{"formula": "LiYH2O", "sg": "#127", "xc": "DFT-r2SCAN", "V/N [Å3/atom]": 9.1}
{"formula": "BiBr3", "sg": "Cmcm", "xc": "DFT-HSE06", "calculated minimum direct energy gap [eV]": 2.91}
{"formula": "LiNbWO6", "sg": "#146", "xc": "DD-r2SCANH with spin-orbit coupling", "smallest vertical gap relative to the band gap Eg, both from DD-r2SCANH [eV]": 0.04}
{"formula": "wurtzite ZnS", "sg": "#186", "case": "temperature: 300, bands: hse06, carriers: holes, doping: 19", "xc": "AMSET (r2SCAN's bands fitted to HSE06's, with spin-orbit coupling)", "Seebeck coefficient calculated with AMSET at room temperature and a hole concentration of 10¹⁹ cm⁻³ [μV K⁻¹]": 339}
{"formula": "ScTaN2", "sg": "#194", "xc": "DFT-r2SCAN", "density [g/cm³]": 9.83, "energy above the lowest-energy combination of other phases [meV atom⁻¹]": -77, "E_coh per atom [eV/atom]": 7.26}
{"formula": "InAlO3", "sg": "R3m", "xc": "r2SCAN, of the electrons alone", "optical index n": 1.915, "birefringence": 0.077}
{"formula": "CaLa2GeCl4", "sg": "#166", "xc": "r2SCAN+rVV10 with independent particles and G0W0's gap", "IPA optical dielectric constant": 8.42}
{"formula": "CdGeO3 ilmenite", "xc": "rev-vdW-DF2", "V/N [Å3/atom]": 11.6, "measured": "CdGeO3 (C2/c): volume = 13.41 Å³/atom (diffraction)"}
{"formula": "SrCdO2", "sg": "#166", "xc": "DD-RSH-CAM with spin-orbit coupling", "calculated Eg [eV]": 4.21}
{"formula": "Pb6(Te2O6)(TeO3)2Br4", "sg": "#12", "xc": "G₀W₀@r2SCAN (with r2SCAN's spin-orbit coupling added)", "smallest direct bandgap in single-shot GW (G₀W₀) with spin–orbit effects [eV]": 3.97, "calculated energy difference between the lowest direct and fundamental quasiparticle gaps (G₀W₀ including spin–orbit coupling) [eV]": 0.00}
{"formula": "RbAu5", "sg": "P6/mmm", "xc": "DFT-r2SCAN", "calculated Eg [eV]": 0.00}
{"formula": "TaSb2", "sg": "C2/m", "xc": "DFT-r2SCAN", "net magnetic moment μ [μB/atom]": 0.00}